When Ru3Co2Rh3 in Pmm2 (at 7.5 GPa) is calculated with r2SCAN meta-GGA, the net magnetization is 0.54 μB per atom. When TiV2Ga3 in Cmmm, #65 is calculated with r2SCAN meta-GGA, the lattice constant a is 3.789 Å, the cell parameter along the b axis is 11.31 Å, the unit-cell parameter c is 3.994 Å, the density ρ is 6.967 g/cm^3 and the average distance from each atom to its closest neighbor is 2.642 Å. We ran SevenNet-0 (machine-learned potential) on Co2Ni3Pt5Cu6 in P1, #1 (P1 order with 41% unlike pairs) and found that its heat of formation is 0.02 eV/atom. We ran PBE0@PBE on Mg2Cd3ZnO6 in P2/m, #10 and found that its computed lowest direct bandgap is 2.798 eV. When Sc2IrCo in P4/mmm, #123 is calculated with PET-OMat-S (machine-learned potential), the C44 is 70.62 GPa, the Poisson's ratio (Hill) is 0.295, the aggregate compressional wave velocity VP is 5.075 km/s, the polycrystalline transverse sound velocity is 2.739 km/s and the Debye characteristic temperature from elastic data is 360.0 K. We ran AM05 on TiZr2C2 in Immm (on the lattice of HfZr2C2) and found that its electronic density of states near the Fermi level (within about 0.2 eV) is 0.558 states/eV per atom. We ran r2SCAN+D3(BJ) on TaO2 in I41/a and found that its average volume per atom is 11.6 Å3/atom. Experiment gives it a volume of 11.31 Å³/atom (diffraction). When cabriite (Pd2CuSn) is calculated with DFT (PBEsol), the electronic density of states near the Fermi level (within about 0.4 eV) is 0.463 states/eV per atom and the total-energy difference E − E_Pmma is 3.18 meV per atom. We ran r2SCAN meta-GGA on tetragonal strontium nickel tungstate (+2% uniaxial strain along [001]) (remark: doubtful) and found that its effective mass of electrons is 0.87 m_e. When IrTeBr in P3m1, #156 is calculated with DFT-LDA, the average volume per atom is 23.9 Å3/atom. When C16H11ClO in P1, #1 (+2.25% uniaxial strain along [010]) is calculated with HISS (remark: doubtful), the effective mass of electrons is 5.33 m_e. We ran r2SCAN+D3(BJ) on Au3Cd2AsO6 in C2/m, #12 (on the lattice of Ag3Cd2AsO6) and found that its electronic density of states near the Fermi level (within about 0.4 eV) is 0.147 states/eV per atom.